Calculated properties

Calculations on Ni3Cu2Al5 (110) (P4/mmm, no. 123) (t_film = 4.1 Å) with WC yield a theoretical energy band gap of 0.00 eV.
With MS2, we obtain for a nanosheet of InGaSe2 (R3m, no. 160) (N = 3 layers) a theoretical energy band gap of 1.04 eV.
Calculations on the (100) face of ZrTiO4 (zirconium titanate) (Pmma, no. 51) (t_film = 9.7 Å) with PW91 yield a theoretical energy band gap of 2.21 eV. Experimentally, bulk ZrTiO4 (alloy, Pbcn) has a band gap of 3.65 eV (diffuse reflectance at room temperature).
Calculations on a nanosheet of InGaS2 (R3m, no. 160) (N = 2 layers) with HSE06@PBE yield a theoretical energy band gap of 2.15 eV.
Calculations on Na3Sb (sodium antimonide) (Immm, no. 71) with r²SCAN yield a theoretical energy band gap of 1.20 eV. As measured, Na3Sb (hexagonal, Na3As type, P63/mmc) has a band gap of 1.1 eV (n-type).
With GGA-PBEsol, we obtain for the (11-20) surface of MgIn2TiN4 (P-6m2) (5.3 Å film) a theoretical energy band gap of 0.24 eV.
With AM05, we obtain for diamond-cubic germanium (110) (Fd-3m, no. 227) (6.1-Å-thick slab passivated with hydrogen) a theoretical energy band gap of 1.23 eV.
With AM05, we obtain for CuPt-ordered GaAlAs2 a theoretical energy band gap of 0.99 eV.